monoclinic InSbTe4 (space group C2/m, No. 12) by HSE06+D3 → density ρ 7.13 g cm⁻³, E_compound − E_competing phases 83 meV per atom
Cu2GeTe2S (space group Imm2) by r2SCAN+rVV10 → E_form -0.16 eV/atom
orthorhombic AlCuNi(010) surface (space group Cmcm, No. 63), spin polarization neglected by r2SCAN → specific surface energy 1.85 J/m2
defect chalcopyrite In2HgTe4 (space group I-4, No. 82) by strained cells' levels (r2SCAN, without spin-orbit coupling) → electron DP constant 3.7 eV
cadmium tin diphosphide chalcopyrite(001) surface by r2SCAN+rVV10 → specific surface energy 0.85 J/m2
hedenbergite (FeCaSi2O6) by r2SCAN+U → E_form -2.93 eV/atom [lab value: formation enthalpy -2839.9 kJ/mol (hedenbergite, 298.15 K)]
trigonal Hf6ON2(11-21) surface (space group P-31m, No. 162) by r2SCAN → specific surface energy 1.79 J/m2
monoclinic Ta3YO9(10-2) surface (space group P21/m, No. 11) by r2SCAN → specific surface energy 0.91 J/m2
monoclinic NiFe3P4 (space group Pm, No. 6) by r2SCAN, at 300 K with vibrations → equilibrium volume at room temperature (r2SCAN + phonons) 11.69 Å3/atom
Rb3MgH5 (space group I4/mcm) by r2SCAN+rVV10 → average volume per atom 20.6 Å3/atom [lab value: Rb3MgH5 (P4/ncc): volume 22.23 Å³/atom (diffraction)]
triclinic Ru2Ca3O9 (space group P-1, No. 2) by r2SCAN → computed bandgap energy 0.43 eV
olivine magnesium orthogermanate by r2SCAN+U → shear modulus of elasticity 74 GPa, modulus of elasticity 186 GPa [lab value: shear modulus 72 GPa (olivine, single crystal, 298 K, isotropic average)]
rhombohedral K3SbSe4 (potassium tetraselenoantimonate) (space group R3c, No. 161) by r2SCAN+rVV10 → average volume per atom 31.4 Å3/atom [lab value: volume 31.74 Å³/atom (diffraction)]
CuAsTe (space group Pnma) by r2SCAN → average volume per atom 24.7 Å3/atom
CdZn2S3 (space group Cmc21) by r2SCAN, static, by perturbation theory → static powder d_eff 6.14 pm/V, maximum co-polarised NLO coefficient d in the static limit 12.28 pm/V
tetragonal In3Y6O2 (space group I4/mmm, No. 139) by phonons alone in r2SCAN, at 300 K → electron mean free path λ (300 K) 7.51 nm, r2SCAN electron-phonon resistivity at room temperature, SOC-corrected where applicable 75.32 μΩ cm
MgHgZn2S4 (space group I-4) by r2SCANh → E_form -0.98 eV/atom
orthorhombic ReTaHf(001) surface (space group Imma, No. 74) by r2SCAN → specific surface energy 3.21 J/m2
Nb2InC MAX phase (space group P63/mmc) by r2SCAN → E_form -0.53 eV/atom
cubic ZnHg3S4(110) surface (space group P-43m, No. 215) by r2SCAN+rVV10 → specific surface energy 0.43 J/m2
tetragonal In2AsS (space group P4/mmm, No. 123) by r2SCAN → B0 72 GPa
monoclinic WBaN3 (space group C2/m, No. 12) by r2SCAN → optical dielectric constant calculated with r2SCAN 7.85
tetragonal Ru5Ta2SiB2 (space group P4/mbm, No. 127) by r2SCAN → total magnetic moment per atom 0.00 Bohr magnetons per atom
monoclinic Zr2Sc2O7(132) surface (space group C2/m, No. 12) by r2SCAN → specific surface energy 0.99 J/m2
orthorhombic SnK2Te2 (space group Cmc21, No. 36) by r2SCAN+rVV10 → DOS effective mass of electrons mde 1.34 m_0, DOS effective mass md* for holes 4.56 m_0, smallest splitting between the lowest and next conduction bands near the conduction band minimum 0.00 eV, lightest principal electron mass 0.18 m_0, effective electron mass mn* in the direction of largest mass 2.58 m_0, absolute CBM offset between spin channels 0.00 eV
monoclinic SiSeS (space group C2/m, No. 12) by r2SCAN+rVV10 → computed bandgap energy 2.49 eV
tetragonal BeZnSe2 (space group I-42d, No. 122), temperature: 900, bands: hse06, doping: 19 by Boltzmann transport at a constant relaxation time (r2SCAN's bands fitted to HSE06's, with spin-orbit coupling) → n-type Seebeck coefficient S (10¹⁹ cm⁻³, 900 K, CRTA) -400 uV/K, transport effective mass at an electron density of 10¹⁹ cm⁻³ and 900 K 0.41 m_0, n-type complexity factor Nv*K* at 900 K and n = 10¹⁹ cm⁻³ 2.4, maximum n-type power factor at 900 K (τ = 10 fs) 52.4 μW/(cm K²), n-type PF_max (best axis, 900 K, τ = 10 fs) 60.3 μW/(cm K²), n-type PF_best/PF_worst at 900 K and the optimal doping for the best axis 1.8
orthorhombic In2Ca3O6 (space group Pbam, No. 55) by HSE06 → computed direct gap Eg^dir 3.33 eV
monoclinic Ga2InTe3 (space group C2/m, No. 12) by r2SCAN, on the structure from r2SCANh → high-frequency dielectric constant calculated with r2SCAN 7.84
tetragonal RuZr4 (space group I4/m, No. 87) by phonons alone in r2SCAN, at 300 K → conduction-electron mean free path at room temperature calculated with r2SCAN plus any correction for spin-orbit interaction 2.2 nm, r2SCAN electron-phonon resistivity at room temperature, SOC-corrected where applicable 57.76 μΩ cm
ZnPo (space group F-43m) by r2SCAN → interband spacing to the next-higher band at the electron band edge 4.49 eV, minimum splitting between the top two valence bands near the VBM 0.00 eV, effective hole mass mh* along the direction of smallest mass 0.46 m_0, maximum eigenvalue of the hole effective-mass tensor 0.46 m_0, abs(Ev↑ − Ev↓) 0.00 eV, splitting between the top two valence bands at the VBM 0.00 eV
orthorhombic ZnMg4Se5 (space group Cmc21, No. 36) by r2SCAN → density ρ 3.63 g cm⁻³, E_compound − E_competing phases 7 meV per atom, cohesion energy 3.44 eV/atom